Simulation summary

Crystal & Space group & System & measured & Theory & Remark & Result \\
\hline
Ti$_4$CuSi$_4$ & C2/m & - & - & r²SCAN & - & DOS near E$_F$ (about ±0.4 eV) 0.448 states/eV per atom \\
IrCo$_2$Cu$_2$Al$_5$ & C2/m & - & - & rVV10 & - & DOS near E$_F$ (about ±0.4 eV) 0.470 states/eV per atom \\
discandium carbide (Sc$_2$C) & P$\bar{3}$m1 & platinum incorporated on the scandium sublattice, sublattice concentration 1/18 & - & r²SCAN+rVV10 & - & DOS near E$_F$ (about ±0.4 eV) 0.595 states/eV per atom \\
Ba$_3$Mg$_4$Zn$_4$ & I$\bar{4}$2m & - & - & r²SCAN+SOC & - & DOS near E$_F$ (about ±0.4 eV) 0.784 states/eV per atom \\
MnPt5P & P4/mmm & - & ordered moment = 3.051 μB (for Mn, 9 K, powder neutron diffraction) & BEEF-vdW & - & DOS near E$_F$ (about ±0.4 eV) 0.451 states/eV per atom; spin polarisation near the Fermi level 33.17 %; maximum spin magnetic moment on a single atom 3.933 μ_B \\
ScTi$_2$Ir$_9$ & P4/mmm & silver incorporated on the iridium sublattice (site 1 of 4), dopant: Ag, 5.56% & - & r²SCAN & - & DOS near E$_F$ (about ±0.4 eV) 0.776 states/eV per atom \\
ZrTa2C3 & C2/c & neutral H interstitial, 36-atom cell & - & r²SCAN+SOC & - & DOS near E$_F$ (about ±0.4 eV) 0.263 states/eV per atom \\
Ti3B2 & P4/mbm & neutral Ti vacancy (12-fold site), 30-atom cell & - & PBEsol & - & DOS near E$_F$ (about ±0.4 eV) 0.848 states/eV per atom \\
full-Heusler Co$_2$FeAl & - & zinc incorporated on the iron sublattice, sublattice concentration 1/8 & - & PBEsol & - & DOS near E$_F$ (about ±0.4 eV) 0.454 states/eV per atom; spin polarisation near the Fermi level 5.73 %; total spin magnetic moment of the cell 33.94 μ_B; maximum spin magnetic moment on a single atom 2.742 μ_B \\
RhAg$_3$Zn$_4$ & P4/mmm & - & - & HSE06 & - & DOS near E$_F$ (about ±0.4 eV) 0.208 states/eV per atom \\
BaPdZnAl & R3m & neutral zinc-on-aluminum antisite, simulation box of 32 atoms & - & MS1 & - & DOS near E$_F$ (about ±0.4 eV) 0.654 states/eV per atom \\
Hf$_4$NiSi & I422 & - & - & r²SCAN+rVV10 & - & DOS near E$_F$ (about ±0.4 eV) 0.977 states/eV per atom \\
Pt$_5$InGe & P4/mmm & - & - & HISS & - & DOS near E$_F$ (about ±0.4 eV) 0.299 states/eV per atom \\
L10 VIr & P4/mmm & W substituting for V, 1 in 16 & - & PBEsol & - & DOS near E$_F$ (about ±0.4 eV) 1.022 states/eV per atom \\
NiCu2Al2 & R3m & - & - & LDA & - & DOS near E$_F$ (about ±0.4 eV) 0.495 states/eV per atom \\
bcc gold & - & - & - & WC & doubtful & DOS near E$_F$ (about ±0.4 eV) 0.301 states/eV per atom \\
ScCu$_5$Ga$_6$Si & Cm & near configuration & - & PBEsol & - & DOS near E$_F$ (about ±0.4 eV) 0.274 states/eV per atom \\
A15 Mo3Ge & Pm-3n & Co substituting for Ge, 12.5% Co & - & r²SCAN & - & DOS near E$_F$ (about ±0.4 eV) 0.552 states/eV per atom \\
Sc$_3$NbPd$_{12}$ & P4/mmm & neutral vacant scandium site (site 1 of 2), simulation box of 32 atoms & - & PBEsol & - & DOS near E$_F$ (about ±0.4 eV) 0.611 states/eV per atom \\
MnCoSn4 & C2/m & - & - & vdW-DF2 & doubtful & DOS near E$_F$ (about ±0.4 eV) 0.574 states/eV per atom; spin polarisation near the Fermi level -5.65 %; maximum spin magnetic moment on a single atom 3.664 μ_B \\
Hf$_5$Ta$_2$C$_7$ & P$\bar{1}$ & - & - & PBEsol & - & DOS near E$_F$ (about ±0.4 eV) 0.210 states/eV per atom \\
Ca$_5$Ag$_3$ & Fmmm & neutral calcium-on-silver antisite (9-fold site), simulation box of 32 atoms & - & r²SCAN & - & DOS near E$_F$ (about ±0.4 eV) 0.713 states/eV per atom \\
La$_6$NbO$_{12}$ & R$\bar{3}$ & - & - & optPBE-vdW & - & DOS near E$_F$ (about ±0.4 eV) 0.898 states/eV per atom \\
V$_3$SnO$_8$ & P2 & bismuth incorporated on the vanadium sublattice (site 2 of 3), sublattice concentration 1/6 & - & MS0 & - & DOS near E$_F$ (about ±0.4 eV) 0.088 states/eV per atom; spin polarisation near the Fermi level 82.73 %; total spin magnetic moment of the cell 4 μ_B; maximum spin magnetic moment on a single atom 1.706 μ_B \\